Calculated properties

- Au2Cu2In3Sn (P3m1, No. 156): GGA-PBEsol lattice constant a 4.209 Å, lattice constant c 10.44 Å
- SnSiGe2 (P3m1, No. 156), B incorporated on the Si sublattice (BSi) (site 2 of 3), 1-in-9 replacement: GGA-PBEsol lattice constant a 4.050 Å, lattice constant c 20.38 Å, mean distance from the doped site to its 4 nearest neighbours 2.172 Å, change in volume per atom -2.578 %
- B2 TiRu (Pm-3m): GGA-PBE lattice constant a 3.081 Å, density 8.460 g/cm³, mean distance to the nearest neighbour 2.668 Å, shortest distance between two atoms 2.668 Å [experiment: a = 3.06 Å (CsCl type)]
- hP12-WB2: r²SCAN lattice constant a 3.013 Å, lattice constant c 13.98 Å [experiment: a = 2.983, c = 13.879 Å (X-ray diffraction)]